Benchmark for Yb4OCl6 (P63mc)

Volume. Calculations give 21.99 Å³/atom with r2SCAN meta-GGA. Measurements give 22.70 Å³/atom (diffraction).